DFT results

AgBiS2 (space group I41/amd)
functional: PBE
total magnetic moment per atom: 0.00 Bohr magnetons per atom

PbLiNaO3 (space group No. 15)
functional: HSE06
calculated band-gap energy: 1.83 eV

Tl3BSe3 (space group No. 11)
functional: PBE
crystal density: 6.60 g/cc
ΔE vs. competing phases: -5 meV/atom
E_coh per atom: 3.20 eV/atom

InLiRb2Br6 (space group No. 225)
functional: r2SCAN+rVV10
total magnetic moment per atom: 0.00 Bohr magnetons per atom

tin dichloride difluoride (space group No. 139)
functional: r2SCAN+rVV10
crystal density: 3.20 g/cc
E_coh per atom: 3.53 eV/atom

Al2NiY4La2 (space group No. 71)
functional: r2SCAN
formation enthalpy: -0.27 eV/atom

AgCsPoTe (space group No. 129)
functional: r2SCAN+rVV10
V/N: 36.6 Å^3/atom

cubic HgCsCl3
functional: r2SCAN
crystal density: 4.84 g/cc
E_coh per atom: 2.43 eV/atom
electronic density of states at the Fermi level N(E_F): 0.034 per eV per atom

GaAuMn (space group No. 189)
functional: r2SCAN
maximum atomic magnetic moment μ_max: 4.19 Bohr magnetons
net magnetization: 0.99 T
absolute spin polarisation at the Fermi level: 23 %
min(E_non-FM) − E_FM: 43 meV per magnetic atom

SnBeK2Te4 (space group No. 121)
functional: r2SCAN
V/N: 32.7 Å^3/atom

cubic perovskite SrCoO3 (space group Pm-3m)
functional: PBE
total magnetic moment per atom: 0.51 Bohr magnetons per atom
experimental value: saturation moment per atom 0.5 μB (cubic perovskite)

Y2Te3 (space group Fddd)
functional: HSE06
calculated band-gap energy: 1.18 eV

AuSrGe3 (space group No. 107)
functional: PBE
total magnetic moment per atom: 0.00 Bohr magnetons per atom

Cu2RbIBr2 (space group No. 63)
functional: r2SCAN+rVV10
V/N: 28.8 Å^3/atom

Li3Bi-type sodium nitride
functional: r2SCAN
formation enthalpy: 0.37 eV/atom

WSBr (space group No. 216)
functional: HSE06
calculated band-gap energy: 1.92 eV